DFT results

## yttrium niobate (YNbO4) (No. 14)
MACE-MPA-0 (machine-learned potential) results
volume: 14 Å³/atom
experimental value: YNbO4 (C2/c): volume 12.22 Å³/atom (diffraction)

## Ta3Nb4VC5N3 (Cm)
PBEsol results
volume: 11 Å³/atom

## CuInSe2 (P-4m2)
LDA results
volume: 24 Å³/atom
experimental value: CuInSe2 (I-42d): volume 24.26 Å³/atom (diffraction)

## CoFe (No. 221)
EAM (force field) results
volume: 11 Å³/atom
experimental value: volume 11.66 Å³/atom (diffraction)

## NiCoWFe (No. 67)
EAM (force field) results
remark: doubtful: it relaxed to a cell whose proportions differ from the given one's by over 8%
volume: 13 Å³/atom

## 4H-BaMnO3 (P63/mmc)
PBE results
remark: not the ground state
volume: 13 Å³/atom
experimental value: BaMnO3 (R-3m): volume 12.93 Å³/atom (diffraction)

## MgCu2 (I41/amd)
r2SCAN results
volume: 14 Å³/atom
experimental value: MgCu2 (Fd-3m): volume 14.42 Å³/atom (diffraction)

## ReMoSe4 (No. 12)
r²SCAN+rVV10 results
volume: 21 Å³/atom

## InAlGa2O6 (No. 146)
SevenNet-0+D3(BJ) (machine-learned potential) results
volume: 10 Å³/atom

## TiCa2GeN4 (No. 82)
SevenNet-l3i5 (machine-learned potential) results
volume: 14 Å³/atom

## monoclinic sodium carbonate
PBEsol results
volume: 11 Å³/atom
experimental value: volume 11.39 Å³/atom (110 K, diffraction)

## Zr4Hf2CN5 (No. 12)
PET-MAD-S 1.6 (machine-learned potential) results
volume: 12 Å³/atom

## rhenium ditelluride (ReTe2) (No. 205)
PBEsol results
volume: 23 Å³/atom

## Tl3Al3Se5Te (Cm)
SevenNet-0+D3(BJ) (machine-learned potential) results
volume: 28 Å³/atom

## IrLaSi3 (No. 107)
PBE results
volume: 18 Å³/atom
experimental value: volume 18.04 Å³/atom (diffraction)

## MnP-type vanadium arsenide
PET-OMAD-S (machine-learned potential) results
volume: 15 Å³/atom

## CoIrSi4 (No. 166)
PBE results
volume: 14 Å³/atom

## B1 calcium selenide
SCAN results
volume: 26 Å³/atom

## Fe4CoMnO8 (No. 216)
MACE-MPA-0 (machine-learned potential) results
volume: 12 Å³/atom

## Ga4In4P2Sb5As (No. 42)
PBE results
volume: 30 Å³/atom

## A15 GaNb3
r2SCAN results
volume: 17 Å³/atom
experimental value: volume 17.21 Å³/atom (diffraction)

## 3R-niobium disulfide (No. 160)
PBE+D3(BJ) results
volume: 18 Å³/atom

## β-Ga2O3 (C2/m)
PBE results
volume: 11 Å³/atom
experimental value: volume 10.44 Å³/atom (273 K, diffraction)

## oP10-chromium tetraboride
r2SCAN results
volume: 7 Å³/atom
experimental value: CrB4 (Immm): volume 7.45 Å³/atom (diffraction)

## K3B2Nb3O12 (No. 189)
r2SCAN results
volume: 13 Å³/atom
experimental value: volume 13.29 Å³/atom (diffraction)

## CoTi3 (No. 221)
PBE results
volume: 15 Å³/atom

## YSc2InAlN5 (Imm2)
PBEsol results
volume: 12 Å³/atom

## 1T-hafnium disulfide
r²SCAN+D3(BJ) results
volume: 22 Å³/atom

## NbPSe (Immm)
PBEsol results
volume: 17 Å³/atom
experimental value: volume 17.15 Å³/atom (diffraction)

## Ba2Se3S (No. 1)
PET-MAD-S 1.6 (machine-learned potential) results
volume: 33 Å³/atom

## SnTiGe4Si2O16 (No. 25)
rigid-ion Morse (force field) results
volume: 10 Å³/atom

## Cd3SSe2 (No. 119)
Stillinger-Weber (force field) results
volume: 27 Å³/atom